Calculated properties

In experiments on NaMoO2(PO4) (P21/c), the volume is 12.76 Å³/atom (diffraction). We ran r²SCAN on NaMoO2(PO4) [P21/c] and found that its atomic volume is 13 Å3/atom. When La2Pd4InSn3 [P-4m2] is calculated with r²SCAN, the calculated E_gap with SO coupling is 0.00 eV.